Calculations on InB3N4 (Cm, #8) ((001)-plane biaxial strain: +1%, cell clamped out of plane) with hybrid DFT (HSE06) yield a calculated band gap of 1.93 eV.
Calculations on cotunnite hafnium(IV) oxide (Pnma, #62) (-2% strain applied along the [010] axis) with DFT (PBEsol) yield a volume of 9.7 Å³/atom. In the lab, unstrained HfO2 (P21/c) shows a volume of 11.53 Å³/atom (diffraction).
Calculations on Na2YSbO4 (P2/m, #10) with WC yield a formation energy of -2.23 eV/atom.
With DFT (PBEsol), we obtain for Be3MgSeTe3 (R3m, #160) (-1.6% strain applied along the [0001] axis) a volume of 22.9 Å³/atom.
Calculations on InTaO4 (Pnc2) with DFT (PBEsol) yield a lowest optical phonon at the zone centre (negative if imaginary) of 112.8 cm⁻¹, a mean lattice thermal conductivity at 300 K of 9.125 W/(m K) and a mean lattice thermal conductivity at 300 K with a single isotope of each element of 9.130 W/(m K).
With r2SCAN+D3(BJ), we obtain for RbKBi2F8 (C2/m) a mean electronic relative permittivity of 2.560 and a long-wavelength refractive index (mean over directions) of 1.600.
Calculations on Sb4Se3 (R-3m, #166) (P = 2 GPa) with HSE06+D3(BJ) yield a volume of 25.5 Å³/atom.
With hybrid DFT (HSE06), we obtain for In4GeP2S (I-42m, #121) a calculated band gap of 1.01 eV.